crystal  space group  system  theory  remark  result  observed
VNi₇ intermetallic  I4/mmm, No. 139  -  DFT (PBEsol)  -  density 9.094 g/cm³; mean distance to the nearest neighbour 2.447 Å; lattice constant a 3.493 Å; lattice constant c 13.82 Å; mean distance from the Ni site to its 12 nearest neighbours 2.462 Å  -
Sc₄TeSe₅  C2, No. 5  -  DD-RSH-CAM  -  calculated smallest direct gap 1.972 eV  -
MnCo₃ intermetallic  R-3m, No. 166  -  BEEF-vdW  -  magnetic moment 1.99 μB/atom  Co0.75Mn0.25 (alloy, Fm-3m): saturation moment per atom = 0.5 μB (magnetisation)
Mg3WO6  R3  -  DFT (PBEsol)  without LO-TO splitting  highest zone-center phonon 804 cm-1  -
In6BP2Sb5  R3m  -  PET-MAD-S 1.6 (machine-learned potential)  -  volume 30.3 Å³/atom  -
Ba2AuN  R3m  -  DFT (PBEsol)  -  hole mass (harmonic mean over directions) 0.867 m_e; shear modulus (Hill average) 16.17 GPa; Young's modulus (Hill average) 42.96 GPa; energy relative to the R-3m structure 0.55 meV/atom; Poisson's ratio (Hill average) 0.329  -
cesium cerium bromide Cs₂CeBr₆  P-3m1, No. 164  -  DD-r2SCANH  -  calculated band gap 3.93 eV  -
cesium magnesium cadmium phosphide CsMg₃CdP₃  Pmm2, No. 25  on the lattice of CsMg3CdAs3  r2SCAN+D3(BJ)  -  calculated band gap 1.70 eV  -
beryllium magnesium telluride Be₄MgTe₅  I-4m2, No. 119  -  GFN1-xTB (tight binding)  -  shear modulus (Hill average) 48.04 GPa; Young's modulus (Hill average) 121.5 GPa; elastic constant C11 160.9 GPa; elastic constant C12 31.12 GPa; elastic constant C13 63.50 GPa; elastic constant C33 136.7 GPa  -
TiZr8  P6/mmm  -  DFT (PBEsol)  -  bulk modulus 103 GPa  -
Sc₂W intermetallic  I4/mmm, No. 139  on the lattice of U2W  DFT (PBEsol)  -  density of states within about 0.2 eV of the Fermi level 1.184 states/eV per atom; mean Fermi velocity 2.637 10⁵ m/s  -
tetragonal barium molybdate(VI)  -  -1.5% uniaxial strain along [100]  PET-MAD-S 1.6 (machine-learned potential)  -  energy relative to the unstrained cell 0.606 meV/atom; uniaxial stress, positive in tension -0.754 GPa  -
Sc₄La₄Sb₃As  Amm2, No. 38  -  HSE06 hybrid DFT  -  density of states within about 0.4 eV of the Fermi level 0.718 states/eV per atom  -
GeO₂ (germanium oxide)  I4₁/amd, No. 141  -  DFT (PBEsol)  -  hole mass (harmonic mean over directions) 2.303 m_e  -
Hf3Sn  Pm-3m  -  r2SCAN meta-GGA  -  density 12.66 g/cm³; mean distance to the nearest neighbour 3.119 Å; lattice constant a 4.411 Å; mean distance from the Hf site to its 12 nearest neighbours 3.119 Å  -
FeSi5  I4/mcm  -  r2SCAN meta-GGA  -  lattice constant a 5.815 Å; lattice constant c 9.170 Å; density 4.204 g/cm³; mean distance to the nearest neighbour 2.360 Å; shortest distance from Si to its first shell of neighbours 2.293 Å; longest distance from Si to its first shell of neighbours 2.696 Å  -